Calculated properties

LuCuO2 in P42/mmc, No. 131 by r2SCAN → mass density 6.01 g/cm³, energy above the lowest-energy combination of other phases 311 meV per atom, cohesion energy 5.77 eV per atom
chrysoberyl-type beryllium chromite by r²SCAN+U → maximum local magnetic moment 2.46 μ_B, magnetic polarization J 0.00 T, magnetic energy difference ΔE = E_other − EFM (lowest-energy other order) -13 meV per magnetic atom [expt.: ordered moment = 2.75 μB (for Cr, 4.2 K, Cr II site)]
MnCo2Ga4 in P4/mmm, No. 123 by r2SCAN → rigidity modulus 66 GPa, E 165 GPa
chalcopyrite Ga0.5Al0.5N by r2SCAN → bulk modulus B 203 GPa
SmBiAl2Mo2O12 in P21 by r²SCAN+U → mass density 6.44 g/cm³, energy above the lowest-energy combination of other phases 42 meV per atom
ordered Ga0.25Al0.75P in P3m1, No. 156 by HSE06 → formation energy -0.7 eV per atom
TaCoSi in F-43m, No. 216, temperature: 600, bands: hse06, carriers: holes, doping: 19 by perturbation theory (r²SCAN) → electronic contribution to the dielectric constant as entered in AMSET 18.0
perovskite yttrium scandate by HSE06 → computed smallest direct gap 6.33 eV, computed Eg (with SOC) 6.33 eV [expt.: YScO3 (amorphous): band gap = 6.0 eV (film)]
Ga9As8N in P1, No. 1 by HSE06 → smallest vertical energy difference, up to 5 eV, between the electron band and the next band near the conduction band edge in HSE06 1.10 eV, limited electron m*_DOS (HSE06) 0.07 mₑ
alpha-germanium selenide(100) surface by r²SCAN+D4 → IP 5.0 eV [expt.: ionisation energy = 5.12 eV (orthorhombic layered, (100) face, UPS)]
CaPd3B in R3m by r2SCAN → formation energy -0.6 eV per atom
Ag3TaSe4 in P-43m, No. 215, temperature: 900, bands: hse06, carriers: electrons, doping: 19 by AMSET without the carriers' screening of phonons (r²SCAN's bands fitted to HSE06's, with spin-orbit coupling) → thermoelectric power from AMSET for 10¹⁹ electrons/cm³ at 900 K -546 μV/K, AMSET power factor at 900 K and optimal electron doping 8.3 μW/(cm K²), n-type PF_max at 900 K (AMSET, best axis) 8.3 μW/(cm K²), AMSET n-type PF_best/PF_worst at 900 K and the optimal doping for the best axis 1.0, maximum figure of merit zT under electron doping at 900 K using an assumed lattice thermal conductivity 0.66
Hf2Si (dihafnium silicide) in I4/mcm, No. 140 by r2SCAN → rigidity modulus 109 GPa, E 263 GPa
BaCd(O2)2 in I41/a by r²SCANh → high-frequency dielectric constant 3.31, lowest optical phonon frequency ω_opt(Γ) -123 1/cm, highest optical phonon frequency for q → 0 including the nonanalytic term 785 1/cm
LiW2O4I2Br3 in P-1, No. 2 by r²SCAN+rVV10 → bulk modulus B 22 GPa
Sc2Mg5N in R-3m, No. 166 by r2SCAN → rigidity modulus 19 GPa, E 52 GPa